Compound; Space group; measured; Method; Result
NaTl2F3; I4/mmm, no. 139; -; HSE06; computed smallest direct band-gap energy Eg,dir 3.96 eV
AgF; Cmcm, no. 63; AgF (Fm-3m): smallest direct gap 4.63 eV (single crystal, direct transition at zone centre); HSE06; computed smallest direct band-gap energy Eg,dir 2.10 eV
K3Ca2SbO6; C2/m, no. 12; -; HSE06; "computed smallest direct band-gap energy Eg,dir 4.71 eV; computed energy gap including spin-orbit interaction 4.51 eV"
(C4H5O2N3)(NH3); P1, no. 1; -; HSE06+D3; "computed smallest direct band-gap energy Eg,dir 3.91 eV; mass density 1.50 g cm⁻³; E_compound − E_competing phases 102 meV per atom"
anhydrite II (CaSO4); -; -; HSE06; computed smallest direct band-gap energy Eg,dir 8.60 eV
dolomite-type BaTi(BO3)2; -; -; r²SCAN; computed smallest direct band-gap energy Eg,dir 2.93 eV
CsCuZrSe3; Cmcm, no. 63; -; HSE06; computed smallest direct band-gap energy Eg,dir 1.01 eV
RbCuO; Cmcm, no. 63; -; HSE06; computed smallest direct band-gap energy Eg,dir 2.30 eV
ordered SbSBr0.5Cl0.5; Pmn21, no. 31; -; HSE06+D3; "computed smallest direct band-gap energy Eg,dir 2.55 eV; mass density 4.76 g cm⁻³; E_compound − E_competing phases 2 meV per atom"
NiSi3P4; I-42m, no. 121; -; r²SCAN; computed smallest direct band-gap energy Eg,dir 0.63 eV
MgMo3SeS3; P-1; -; HSE06; computed smallest direct band-gap energy Eg,dir 2.19 eV
NbSe2Cl2; C2/m; -; r²SCAN; computed smallest direct band-gap energy Eg,dir 1.14 eV
AgSbS2; Cmc21; AgSbS2 (miargyrite, monoclinic, Cc): band gap 1.72 eV (powder, diffuse reflectance spectroscopy); r²SCAN+rVV10; computed smallest direct band-gap energy Eg,dir 1.48 eV
KLuO2; R-3m, no. 166; -; HSE06; computed smallest direct band-gap energy Eg,dir 5.45 eV
As4Se4; P21/c; -; HSE06; computed smallest direct band-gap energy Eg,dir 2.15 eV
ScOF; Imma, no. 74; -; HSE06; computed smallest direct band-gap energy Eg,dir 5.98 eV
TlSr2NbO6; P21/c, no. 14; -; r²SCAN; computed smallest direct band-gap energy Eg,dir 2.90 eV
Ca2Si; Fm-3m, no. 225; "Ca2Si (PbCl2 type, Pnma): density 2.17 g/cm³; Ca2Si (Pnma): band gap 0.9 eV (298 K)"; HSE06; "computed smallest direct band-gap energy Eg,dir 1.07 eV; mass density 1.95 g cm⁻³; E_compound − E_competing phases -38 meV per atom"
wurtzite MnO; -; -; HSE06; computed smallest direct band-gap energy Eg,dir 1.99 eV
K3BaBiTe; P-6m2, no. 187; -; r²SCAN+rVV10; computed smallest direct band-gap energy Eg,dir 1.06 eV
BaPtS6; R-3, no. 148; -; HSE06; computed smallest direct band-gap energy Eg,dir 1.57 eV
ordered Sr0.5Ca0.5Se0.5S1.5; C2, no. 5; -; HSE06+D3; "computed smallest direct band-gap energy Eg,dir 2.92 eV; mass density 3.77 g cm⁻³; E_compound − E_competing phases 59 meV per atom"
RbLiSnO2; C2/m; -; HSE06; computed smallest direct band-gap energy Eg,dir 3.31 eV
CaZnOS; P63mc, no. 186; band gap 4.27 eV (powder, diffuse reflectance); HSE06; computed smallest direct band-gap energy Eg,dir 4.11 eV